First-principles data

ZrIr (space group #221)
functional: rVV10
remark: doubtful
density of states within about 0.2 eV of the Fermi level: 1.078 states/eV per atom
mean Fermi velocity: 4.849 10⁵ m/s

LaCuSTe (space group #14), +0.75% biaxial strain in the (010) plane
functional: CHGNet 0.3.0 (machine-learned potential)
energy relative to the unstrained cell: 0.449 meV/atom
mean in-plane stress, positive in tension: 0.393 GPa

Nb2GeO6 (space group P-3m1)
functional: DFT (PBEsol)
volume: 10.6 Å³/atom

Pb₂HfSnO₆ (space group #25), +1% biaxial strain in the (010) plane
functional: DFT (PBE)
calculated band gap: 2.56 eV

Ag2AlGaS4 (space group I-4)
functional: MS2
energy of formation: -0.65 eV/atom

Zn₂HfO₄ (space group #227)
functional: DFT-LDA
remark: doubtful
hole mass (harmonic mean over directions): 1.628 m_e

RbTiOSe (space group Pmm2)
functional: DFT-LDA
density of states within about 0.2 eV of the Fermi level: 0.594 states/eV per atom
mean Fermi velocity: 2.091 10⁵ m/s
spin polarisation near the Fermi level: 88.99 %
largest spin moment on one atom: 0.900 μB

LuAgS₂ (space group #141), +1.6% biaxial strain in the (100) plane, other dimensions held
functional: r2SCAN meta-GGA
mean electron mass: 0.28 m_e

MnBi2Se2Te2 (space group R3m), +2% biaxial strain in the (0001) plane, other dimensions held
functional: rev-vdW-DF2
largest spin moment on one atom: 4.229 μB
energy relative to the unstrained cell: 6.688 meV/atom
mean in-plane stress, positive in tension: 1.853 GPa

ordered AgTa₀.₅Nb₀.₅O₃ (space group #146)
functional: DFT (PBE)
mean electron mass: 0.85 m_e

In4Se3S (space group P-3m1), P-3m1 order with 0% unlike pairs
functional: PBEsol+D3
remark: doubtful: it includes the strain energy of another functional's geometry
energy of formation: -0.52 eV/atom

Co₂InBi (space group #4), at 4 GPa
functional: DFT (PBE)
remark: doubtful
density of states within about 0.2 eV of the Fermi level: 0.673 states/eV per atom

Mg2SnSiO6 (space group R3)
functional: PBE0@PBE
calculated smallest direct gap: 5.879 eV

Sr₆PbSnO₂ (space group #123), +2% uniaxial strain along [100]
functional: MACE-MPA-0+D3(BJ) (machine-learned potential)
energy relative to the unstrained cell: 2.586 meV/atom
uniaxial stress, positive in tension: 1.523 GPa

zincblende zinc sulfide, +2% uniaxial strain along [111]
functional: DFT (PBEsol)
volume: 19.4 Å³/atom
experimental value: unstrained ZnS (F-43m): volume 20.51 Å³/atom (diffraction)

BiSe₃ (space group #160)
functional: PBE+D3(BJ)
volume: 25.3 Å³/atom

ordered Ga₀.₇₅Al₀.₂₅N (space group #6)
functional: HSE06@PBE
calculated band gap: 3.73 eV
experimental value: Ga0.75Al0.25N (alloy, P63mc): band gap 3.95 eV (film, 106 nm, 300 K, spectroscopic ellipsometry)

Ta₃Se₅S, sheet, on the lattice of Mo3Se5S
functional: DFT (PBE)
mean distance to the nearest neighbour: 2.519 Å
height between the outermost atoms: 3.516 Å
mean distance from the Ta site to its 6 nearest neighbours: 2.559 Å

C, sheet, -1% uniaxial strain in its plane, at right angles to a shortest lattice vector
functional: MACE-MPA-0 (machine-learned potential)
energy relative to the unstrained cell: 2.316 meV/atom
uniaxial stress, positive in tension: -2.860 N/m

NbTiS₄ (space group #187)
functional: GFN1-xTB (tight binding)
remark: without LO-TO splitting
top optical phonon: 343 cm-1

Bi₂OSBr₂ (space group #115)
functional: PBE+D3(BJ)
energy of formation: -0.83 eV/atom

LaAs₃O₈ (space group #8)
functional: DFT (PBEsol)
lattice constant a: 13.50 Å
lattice constant b: 3.833 Å
lattice constant c: 5.834 Å
density: 5.412 g/cm³
mean distance to the nearest neighbour: 1.837 Å
β of the conventional cell: 91.81 °

Mo (molybdenum)
functional: MS2
density of states within about 0.2 eV of the Fermi level: 0.596 states/eV per atom
mean Fermi velocity: 8.030 10⁵ m/s

Hf₃TaTi₂N₆ (space group #12)
functional: DFT (PBEsol)
volume: 10.6 Å³/atom